PET-OMat-S (machine-learned potential) run on In₂BiSbTe₄ (C2/m, No. 12) finished: cell volume per atom = 34.2 Å³ per atom
PBE+D3 run on ordered Ga₀.₅Al₀.₅P₀.₅Sb₀.₅ (P3m1, No. 156) finished: cell volume per atom = 25.0 Å³ per atom
PET-OMat-S (machine-learned potential) run on Sr₂CrCoO₆ (P4/mmm, No. 123) finished: cell volume per atom = 11.6 Å³ per atom
PBE run on Mg₃As₂O₈ (P2₁/c, No. 14) finished: cell volume per atom = 13.9 Å³ per atom
PET-OMat-S (machine-learned potential) run on TiNiGePb (Pmn2₁, No. 31) finished: cell volume per atom = 18.7 Å³ per atom
rigid-ion Morse (force field) run on karrooite (MgTi₂O₅), ε_biax = -2% in the (001) plane finished: cell volume per atom = 11.4 Å³ per atom [experimental value: unstrained MgTi2O5 (Cmcm): volume 11.37 Å³/atom (diffraction)]
LDA run on cubic perovskite BaZrO₃, at 1.5 GPa finished: cell volume per atom = 14.2 Å³ per atom [experimental value: BaZrO3 (Pm-3m) at ambient pressure: volume 14.73 Å³/atom (diffraction)]
r²SCAN run on NiFe (Pm3̄m, No. 221) finished: cell volume per atom = 11.5 Å³ per atom [experimental value: NiFe (P4/mmm): volume 11.49 Å³/atom (diffraction)]
PET-OMat-S (machine-learned potential) run on ordered Al₀.₅Ga₀.₅As (P4̄m2, No. 115), ε_biax = +0.8% in the (001) plane finished: cell volume per atom = 23.9 Å³ per atom
PET-MAD-S 1.6 (machine-learned potential) run on cubic perovskite CsZnF₃ finished: cell volume per atom = 15.0 Å³ per atom
PBE run on KNaPbN2 (P-4m2), -0.75% uniaxial strain along [110] finished: cell volume per atom = 21.6 Å³ per atom
rSCAN run on bcc Al finished: cell volume per atom = 16.2 Å³ per atom [experimental value: Al (Fm-3m): volume 16.41 Å³/atom (diffraction)]
PET-OMat-S (machine-learned potential) run on GeSc2Se2Te2 (Imm2) finished: cell volume per atom = 26.9 Å³ per atom
GFN1-xTB (tight binding) run on NbW₃S₈ (P6̄m2, No. 187), at 1.5 GPa finished: cell volume per atom = 16.5 Å³ per atom
PET-OMat-S (machine-learned potential) run on Ta₂VC₃ (Immm, No. 71), ε_biax = -0.75% in the (100) plane finished: cell volume per atom = 10.5 Å³ per atom
Stillinger-Weber (force field) run on Cd3ZnTe2Se2 (Cmm2) finished: cell volume per atom = 29.3 Å³ per atom